Fe3PtPdNi7 (space group Pmmm), [010]–[001] shear strain: +5.4%; SevenNet-l3i5 (machine-learned potential); strain-induced change in total energy: 11.05 meV atom⁻¹; shear stress component: 5.595 GPa
Pt16ZrBi (space group C2/m); GFN1-xTB (tight binding); lowest zone-centre optic mode frequency (negative when imaginary): 40.18 cm^-1
Mn6Zn7 (space group R-3m); MACE-MPA-0 (machine-learned potential) (remark: not the ground state); Voigt–Reuss–Hill shear modulus: 38.15 GPa; Young's modulus (Voigt–Reuss–Hill average): 95.04 GPa; elastic stiffness c11: 132.9 GPa; elastic stiffness c12: 49.18 GPa; elastic stiffness c13: 17.26 GPa; elastic stiffness c33: 130.6 GPa
MoOBrCl3 (space group P1); rev-vdW-DF2; formation energy from the elements: -1.22 eV atom⁻¹
WOBr4 (space group I4), -2.25% biaxial strain parallel to (001), zero out-of-plane strain; r²SCAN+rVV10; mean nearest-neighbour distance: 2.229 Å; distance from bromine to the closest atom in its first coordination shell: 2.455 Å; distance from bromine to the furthest atom in its first coordination sphere: 2.455 Å
Zr2Nb2C3 (space group C2/m); r2SCAN; formation energy from the elements: -0.89 eV atom⁻¹
VCrPt6 (space group P-6m2); MACE-MPA-0 (machine-learned potential); elastic stiffness c44: 46.82 GPa; polycrystalline Poisson's ratio ν (Hill average): 0.349; isotropic aggregate VP: 4.367 km/s; transverse acoustic velocity vT in polycrystalline form: 2.101 km/s; θD^el: 285.5 K
ordered Ta0.5Nb0.5Re2Mo (space group P-4m2); r2SCAN; density of electronic states g(E) within roughly 0.2 eV on either side of the Fermi level: 0.777 states/eV per atom
Pd2Ge3 (space group P63/mmc); HSE06; lowest zone-centre optic mode frequency (negative when imaginary): 34.81 cm^-1
orthorhombic GeS (space group Pnma); LDA (remark: doubtful: it relaxed to a cell whose proportions differ from the given one's by over 8%); volume: 18.9 Å³ per atom; vs measured: volume 20.54 Å³/atom (diffraction)
YGaCO (space group P63mc); PBEsol; static relative permittivity: 19.7
SnTe2 (space group Pa-3), +1.5% biaxial strain in the (111) plane; PET-OMat-S (machine-learned potential); volume: 37.4 Å³ per atom